DFT results

## lithium bromide [P6_3/mmc, #194]
GW (G0W0@PBE) results
theoretical smallest direct gap: 7.234 eV
experiment: LiBr (Fm-3m): band gap = 7.6 eV